According to DFT-r2SCAN, I6K2Sn (space group P2_1/c) has a volume of 43 Å³ per atom.
At the DFT (LDA) level, Ag2AuSb4 (space group C2/m) shows a density of states within about 0.2 eV of the Fermi level of 0.474 states/eV per atom, a shear modulus (Hill average) of 10.33 GPa, a Young's modulus (Hill average) of 29.83 GPa, a Poisson's ratio (Hill average) of 0.443, a longitudinal speed of sound in a polycrystal of 3.371 km/s and a transverse speed of sound in a polycrystal of 1.077 km/s.
At the MVS level, ordered Cs0.5K0.5CaP (space group P4mm) shows a hole mass (harmonic mean over directions) of 0.915 m_e and a median energy of the optical transitions of 4.791 eV.
At the DFT-r2SCAN level, Mg8S16Si3Ti (space group Pm) shows a hole mass (harmonic mean over directions) of 0.956 m_e.
According to HSEsol+SOC, Ag2Co2In3Sb3 (space group P3m1) ([1-100] axis strained uniaxially by -3.6%) has a density of states within about 0.2 eV of the Fermi level of 0.356 states/eV per atom and a uniaxial stress, positive in tension of -2.421 GPa.
At the EAM (force field) level, L1₂-ordered AgPt3 ([111] axis strained uniaxially by +1.5%) shows a volume of 15 Å³ per atom. Experimentally, unstrained AgPt3 (Pm-3m) has a volume of 14.83 Å³/atom (diffraction).
At the BEEF-vdW level, AsCu3S4 (space group P-43m) (under biaxial strain of -1.6% in the (001) plane) shows a volume of 19 Å³ per atom. Experiment gives unstrained AsCu3S4 (Pmn21) a volume of 18.46 Å³/atom (diffraction).
At the MS0 level, MnSb4Se8 (space group R-3m) (under biaxial strain of +2.4% in the (0001) plane) shows a net magnetic moment of 0.3 μB per atom.
According to DFT-HSE06, ordered Sn0.375Ge0.375Si0.25 (space group R3m) (remark: doubtful: it includes the strain energy of another functional's geometry) has a formation energy of 0.2 eV per atom.
At the PET-OMat-S (machine-learned potential) level, Ge3V5 (space group P6_3/mcm) shows a volume of 14 Å³ per atom. As measured, it has a volume of 14.23 Å³/atom (diffraction).
According to PET-OMat-S (machine-learned potential), AsCu3Te4 (space group Pm) has a bulk modulus of 50 GPa.
According to DD-RSH-CAM, C14H8S6 (space group P2_1/c) (at 1 gigapascals) has a computed smallest direct gap of 2.677 eV.